Relaxed structures from a DFT study of Ir on Ge's site in Ge (Fd-3m); neutral

They can include metastable forms, forms that only their symmetry keeps from distorting, and reference structures, such as a clean host or a free molecule. Many lattices were held, and may come from another functional.

A supercell with the defect (63 Ge and 1 Ir atoms, net moment 1 μB), relaxed in r2SCAN:
64
Lattice="0 0 11.3609 0 -11.3609 0 11.3609 0 0" pbc="T T T"
Ir 0.709 -10.652 0.711
Ge 6.39 -10.651 0.711
Ge 3.54 -7.821 0.713
Ge 9.24 -7.82 0.707
Ge 0.71 -4.97 0.711
Ge 6.39 -4.971 0.711
Ge 3.541 -2.121 0.707
Ge 9.239 -2.122 0.714
Ge 10.698 -9.278 2.084
Ge 4.968 -9.23 2.13
Ge 2.13 -6.392 2.131
Ge 7.813 -6.393 2.134
Ge 4.968 -3.548 2.134
Ge 10.651 -3.549 2.131
Ge 2.084 -0.663 2.084
Ge 7.812 -0.71 2.131
Ge 9.24 -10.655 3.541
Ge 3.541 -10.647 3.541
Ge 0.713 -7.82 3.542
Ge 0.706 -2.121 3.541
Ge 6.39 -7.811 3.551
Ge 3.55 -4.97 3.551
Ge 9.231 -4.97 3.551
Ge 6.39 -2.13 3.551
Ge 2.13 -9.231 4.969
Ge 7.813 -9.228 4.969
Ge 4.971 -6.39 4.971
Ge 10.648 -6.393 4.969
Ge 7.81 -3.55 4.971
Ge 2.133 -3.548 4.968
Ge 4.968 -0.712 4.969
Ge 10.651 -0.71 4.969
Ge 0.71 -10.651 6.391
Ge 6.391 -10.651 6.391
Ge 3.551 -7.811 6.391
Ge 9.231 -7.811 6.391
Ge 0.71 -4.97 6.391
Ge 6.391 -4.97 6.391
Ge 3.55 -2.13 6.391
Ge 9.231 -2.13 6.391
Ge 4.968 -9.228 7.814
Ge 10.651 -9.231 7.813
Ge 2.134 -6.393 7.813
Ge 7.81 -6.39 7.811
Ge 4.971 -3.55 7.811
Ge 10.648 -3.548 7.814
Ge 2.13 -0.71 7.813
Ge 7.813 -0.713 7.813
Ge 3.54 -10.655 9.24
Ge 9.24 -10.648 9.241
Ge 0.706 -7.82 9.24
Ge 6.39 -7.811 9.231
Ge 3.55 -4.97 9.231
Ge 9.231 -4.971 9.231
Ge 0.713 -2.121 9.241
Ge 6.39 -2.13 9.231
Ge 4.968 -6.393 10.649
Ge 7.812 -3.549 10.648
Ge 2.082 -9.279 10.698
Ge 7.813 -9.231 10.651
Ge 10.651 -6.392 10.652
Ge 2.13 -3.549 10.651
Ge 4.969 -0.71 10.651
Ge 10.697 -0.664 10.699

A supercell with the defect (215 Ge and 1 Ir atoms, net moment 1 μB), relaxed in r2SCAN:
216
Lattice="0 0 17.0413 0 -17.0413 0 17.0413 0 0" pbc="T T T"
Ir 0.679 -16.301 0.741
Ge 6.386 -16.336 0.705
Ge 12.078 -16.33 0.711
Ge 3.523 -13.521 0.716
Ge 9.232 -13.494 0.709
Ge 14.903 -13.482 0.727
Ge 0.71 -10.657 0.711
Ge 6.382 -10.662 0.713
Ge 12.066 -10.646 0.713
Ge 3.55 -7.812 0.708
Ge 9.23 -7.81 0.714
Ge 14.913 -7.812 0.709
Ge 0.715 -4.967 0.705
Ge 6.395 -4.975 0.706
Ge 12.082 -4.962 0.713
Ge 3.556 -2.137 0.703
Ge 9.232 -2.13 0.709
Ge 14.941 -2.104 0.716
Ge 2.088 -0.669 2.027
Ge 4.97 -14.911 2.131
Ge 10.653 -14.91 2.131
Ge 16.343 -14.924 2.118
Ge 2.122 -12.08 2.135
Ge 7.81 -12.072 2.13
Ge 13.48 -12.059 2.138
Ge 4.966 -9.233 2.13
Ge 10.647 -9.227 2.131
Ge 16.33 -9.233 2.131
Ge 2.128 -6.389 2.128
Ge 7.81 -6.39 2.129
Ge 13.492 -6.39 2.13
Ge 4.977 -3.557 2.128
Ge 16.331 -3.551 2.13
Ge 10.652 -3.546 2.13
Ge 7.809 -0.708 2.128
Ge 13.5 -0.702 2.136
Ge 3.523 -16.326 3.52
Ge 9.232 -16.332 3.548
Ge 3.547 -10.655 3.549
Ge 0.711 -7.812 3.548
Ge 6.39 -7.811 3.548
Ge 3.551 -4.97 3.545
Ge 9.231 -4.97 3.548
Ge 0.704 -2.105 3.52
Ge 6.389 -2.131 3.545
Ge 12.075 -2.128 3.549
Ge 14.903 -16.315 3.56
Ge 0.692 -13.482 3.559
Ge 6.392 -13.491 3.551
Ge 12.068 -13.488 3.554
Ge 9.229 -10.65 3.55
Ge 14.907 -10.647 3.554
Ge 12.07 -7.809 3.55
Ge 14.911 -4.972 3.551
Ge 2.122 -14.906 4.961
Ge 7.81 -14.911 4.97
Ge 13.48 -14.904 4.982
Ge 4.968 -12.072 4.97
Ge 10.646 -12.068 4.973
Ge 16.323 -12.059 4.982
Ge 2.127 -9.232 4.971
Ge 7.808 -9.23 4.971
Ge 13.488 -9.226 4.973
Ge 4.969 -6.39 4.97
Ge 10.65 -6.388 4.971
Ge 16.331 -6.39 4.969
Ge 2.133 -3.535 4.955
Ge 7.81 -3.549 4.97
Ge 13.492 -3.547 4.97
Ge 4.954 -0.713 4.954
Ge 10.652 -0.707 4.971
Ge 16.327 -0.703 4.961
Ge 0.71 -16.331 6.384
Ge 6.382 -16.328 6.379
Ge 12.066 -16.329 6.396
Ge 3.547 -13.492 6.386
Ge 9.229 -13.491 6.392
Ge 14.907 -13.487 6.394
Ge 6.389 -10.651 6.39
Ge 12.071 -10.65 6.391
Ge 0.707 -10.646 6.396
Ge 3.549 -7.812 6.387
Ge 9.231 -7.811 6.39
Ge 14.911 -7.809 6.392
Ge 0.706 -4.962 6.379
Ge 6.391 -4.971 6.388
Ge 12.072 -4.969 6.39
Ge 3.548 -2.128 6.387
Ge 9.232 -2.129 6.387
Ge 14.913 -2.127 6.386
Ge 4.966 -14.911 7.809
Ge 10.647 -14.91 7.815
Ge 16.33 -14.91 7.809
Ge 2.127 -12.071 7.809
Ge 7.808 -12.071 7.812
Ge 13.488 -12.068 7.816
Ge 4.968 -9.23 7.811
Ge 10.65 -9.23 7.812
Ge 16.33 -9.226 7.815
Ge 2.131 -6.387 7.806
Ge 7.81 -6.39 7.811
Ge 13.491 -6.388 7.812
Ge 4.97 -3.55 7.808
Ge 10.65 -3.548 7.811
Ge 16.331 -3.546 7.809
Ge 2.127 -0.706 7.809
Ge 7.806 -0.711 7.806
Ge 13.491 -0.707 7.809
Ge 3.551 -16.333 9.229
Ge 9.23 -16.328 9.231
Ge 14.913 -16.332 9.229
Ge 0.711 -13.494 9.229
Ge 6.39 -13.493 9.23
Ge 12.069 -13.491 9.232
Ge 3.549 -10.654 9.229
Ge 9.231 -10.652 9.231
Ge 14.911 -10.649 9.232
Ge 0.707 -7.81 9.231
Ge 6.39 -7.812 9.23
Ge 12.072 -7.811 9.231
Ge 3.551 -4.971 9.227
Ge 9.232 -4.97 9.23
Ge 14.913 -4.97 9.23
Ge 0.712 -2.13 9.229
Ge 6.392 -2.131 9.227
Ge 12.074 -2.129 9.229
Ge 2.13 -3.552 10.649
Ge 4.972 -0.71 10.649
Ge 2.128 -14.913 10.652
Ge 7.81 -14.913 10.651
Ge 13.492 -14.911 10.651
Ge 4.969 -12.071 10.652
Ge 10.65 -12.071 10.654
Ge 16.331 -12.072 10.651
Ge 2.131 -9.235 10.655
Ge 7.81 -9.231 10.652
Ge 13.491 -9.229 10.654
Ge 4.97 -6.391 10.65
Ge 10.651 -6.39 10.652
Ge 16.333 -6.39 10.651
Ge 7.811 -3.55 10.651
Ge 13.491 -3.549 10.652
Ge 10.655 -0.711 10.655
Ge 16.333 -0.708 10.652
Ge 0.715 -16.336 12.074
Ge 6.395 -16.335 12.067
Ge 12.082 -16.328 12.079
Ge 3.551 -13.496 12.072
Ge 9.231 -13.493 12.071
Ge 14.911 -13.491 12.07
Ge 0.706 -10.662 12.079
Ge 6.391 -10.653 12.07
Ge 12.072 -10.651 12.073
Ge 3.551 -7.814 12.07
Ge 9.232 -7.812 12.071
Ge 14.913 -7.811 12.072
Ge 0.713 -4.975 12.066
Ge 6.392 -4.972 12.069
Ge 12.074 -4.971 12.071
Ge 3.555 -2.135 12.064
Ge 9.234 -2.131 12.07
Ge 14.916 -2.131 12.072
Ge 4.977 -14.913 13.485
Ge 10.652 -14.911 13.495
Ge 16.331 -14.911 13.49
Ge 2.133 -12.086 13.506
Ge 7.81 -12.071 13.493
Ge 13.492 -12.072 13.494
Ge 4.97 -9.233 13.491
Ge 10.65 -9.23 13.493
Ge 16.331 -9.233 13.495
Ge 2.13 -6.393 13.49
Ge 7.811 -6.391 13.492
Ge 13.491 -6.39 13.493
Ge 4.971 -3.552 13.49
Ge 16.333 -3.557 13.485
Ge 10.654 -3.55 13.492
Ge 2.138 -0.718 13.489
Ge 7.813 -0.71 13.49
Ge 13.507 -0.712 13.507
Ge 3.556 -16.338 14.905
Ge 9.232 -16.333 14.911
Ge 14.941 -16.325 14.938
Ge 0.704 -13.521 14.936
Ge 6.389 -13.496 14.91
Ge 12.075 -13.492 14.914
Ge 3.548 -10.654 14.913
Ge 9.232 -10.654 14.913
Ge 14.913 -10.655 14.914
Ge 0.712 -7.812 14.911
Ge 6.392 -7.814 14.911
Ge 12.074 -7.812 14.913
Ge 3.555 -4.977 14.906
Ge 9.234 -4.971 14.911
Ge 14.916 -4.969 14.91
Ge 0.717 -2.137 14.905
Ge 6.397 -2.135 14.906
Ge 12.075 -2.127 14.914
Ge 7.809 -14.913 16.333
Ge 13.5 -14.905 16.339
Ge 4.954 -12.087 16.329
Ge 10.652 -12.071 16.335
Ge 16.327 -12.08 16.339
Ge 2.127 -9.233 16.335
Ge 7.806 -9.235 16.33
Ge 13.491 -9.232 16.335
Ge 4.972 -6.392 16.331
Ge 10.655 -6.387 16.33
Ge 16.333 -6.39 16.333
Ge 2.138 -3.552 16.323
Ge 7.813 -3.551 16.331
Ge 13.507 -3.534 16.329
Ge 4.972 -0.718 16.323
Ge 10.653 -0.706 16.336
Ge 2.088 -15.014 16.372
Ge 16.434 -0.669 16.373

A supercell with the defect (63 Ge and 1 Ir atoms, net moment 1 μB), relaxed in HSE06 with r2SCAN's correction to the forces for the k-mesh:
64
Lattice="0 0 11.3504 0 -11.3504 0 11.3504 0 0" pbc="T T T"
Ir 0.706 -10.638 0.713
Ge 6.386 -10.642 0.709
Ge 3.536 -7.817 0.714
Ge 9.229 -7.811 0.707
Ge 0.71 -4.967 0.709
Ge 6.385 -4.966 0.708
Ge 3.542 -2.124 0.701
Ge 9.235 -2.118 0.715
Ge 10.679 -9.26 2.09
Ge 4.964 -9.221 2.129
Ge 2.126 -6.386 2.13
Ge 7.803 -6.384 2.134
Ge 4.963 -3.544 2.132
Ge 10.64 -3.546 2.129
Ge 2.085 -0.667 2.077
Ge 7.804 -0.707 2.13
Ge 3.536 -10.636 3.534
Ge 9.229 -10.643 3.539
Ge 0.712 -7.811 3.539
Ge 6.384 -7.804 3.547
Ge 3.547 -4.967 3.545
Ge 9.223 -4.966 3.547
Ge 0.703 -2.117 3.534
Ge 6.386 -2.129 3.545
Ge 2.126 -9.221 4.965
Ge 7.803 -9.217 4.966
Ge 4.964 -6.383 4.968
Ge 10.637 -6.384 4.966
Ge 2.13 -3.542 4.962
Ge 7.802 -3.545 4.968
Ge 4.962 -0.711 4.962
Ge 10.639 -0.707 4.964
Ge 0.71 -10.642 6.383
Ge 6.385 -10.642 6.385
Ge 3.547 -7.805 6.383
Ge 9.223 -7.804 6.385
Ge 0.712 -4.966 6.384
Ge 6.386 -4.967 6.383
Ge 3.549 -2.13 6.382
Ge 9.224 -2.129 6.383
Ge 4.963 -9.219 7.806
Ge 10.64 -9.222 7.805
Ge 2.13 -6.389 7.808
Ge 7.802 -6.383 7.805
Ge 4.965 -3.547 7.804
Ge 10.637 -3.545 7.805
Ge 2.128 -0.71 7.803
Ge 7.808 -0.712 7.808
Ge 3.542 -10.649 9.227
Ge 9.235 -10.636 9.233
Ge 0.703 -7.816 9.233
Ge 6.386 -7.805 9.222
Ge 3.549 -4.969 9.22
Ge 9.224 -4.967 9.221
Ge 0.717 -2.123 9.227
Ge 6.387 -2.13 9.22
Ge 7.804 -9.221 10.643
Ge 4.962 -6.389 10.639
Ge 10.639 -6.386 10.644
Ge 2.128 -3.548 10.641
Ge 7.808 -3.543 10.639
Ge 4.966 -0.71 10.641
Ge 2.085 -9.273 10.683
Ge 10.691 -0.666 10.685

A supercell with the defect (63 Ge and 1 Ir atoms, net moment 1 μB), relaxed in PBEsol with r2SCAN's correction to the forces for the k-mesh:
64
Lattice="0 0 11.4023 0 -11.4023 0 11.4023 0 0" pbc="T T T"
Ir 0.718 -10.696 0.706
Ge 6.414 -10.691 0.711
Ge 9.281 -7.857 0.704
Ge 3.558 -7.846 0.713
Ge 0.714 -4.989 0.711
Ge 6.416 -4.991 0.716
Ge 3.546 -2.121 0.715
Ge 9.271 -2.134 0.713
Ge 4.986 -9.264 2.138
Ge 10.755 -9.329 2.073
Ge 2.139 -6.414 2.137
Ge 7.846 -6.421 2.139
Ge 4.983 -3.558 2.142
Ge 10.689 -3.56 2.138
Ge 2.078 -0.652 2.097
Ge 7.839 -0.714 2.137
Ge 9.282 -10.698 3.545
Ge 0.721 -7.857 3.545
Ge 3.558 -10.689 3.556
Ge 6.417 -7.841 3.561
Ge 3.565 -4.989 3.564
Ge 9.267 -4.992 3.561
Ge 0.712 -2.132 3.556
Ge 6.415 -2.14 3.564
Ge 2.139 -9.265 4.988
Ge 7.846 -9.263 4.982
Ge 4.991 -6.414 4.988
Ge 10.689 -6.421 4.982
Ge 2.142 -3.562 4.991
Ge 7.84 -3.565 4.988
Ge 4.988 -0.717 4.991
Ge 10.69 -0.714 4.988
Ge 0.714 -10.691 6.413
Ge 6.416 -10.686 6.412
Ge 3.566 -7.838 6.413
Ge 9.267 -7.841 6.41
Ge 0.709 -4.991 6.412
Ge 6.414 -4.989 6.413
Ge 3.562 -2.137 6.418
Ge 9.264 -2.14 6.413
Ge 4.983 -9.261 7.844
Ge 10.689 -9.264 7.842
Ge 2.142 -6.411 7.84
Ge 7.839 -6.414 7.837
Ge 4.988 -3.562 7.84
Ge 10.686 -3.558 7.844
Ge 2.134 -0.709 7.847
Ge 7.836 -0.717 7.84
Ge 3.546 -10.687 9.281
Ge 9.271 -10.689 9.269
Ge 0.712 -7.846 9.27
Ge 6.415 -7.839 9.262
Ge 3.562 -4.985 9.265
Ge 9.264 -4.99 9.262
Ge 0.71 -2.121 9.281
Ge 6.41 -2.137 9.266
Ge 7.839 -9.265 10.688
Ge 4.988 -6.411 10.685
Ge 10.69 -6.415 10.689
Ge 2.134 -3.555 10.693
Ge 7.836 -3.563 10.685
Ge 4.979 -0.709 10.693
Ge 10.73 -0.653 10.75
Ge 2.077 -9.306 10.75
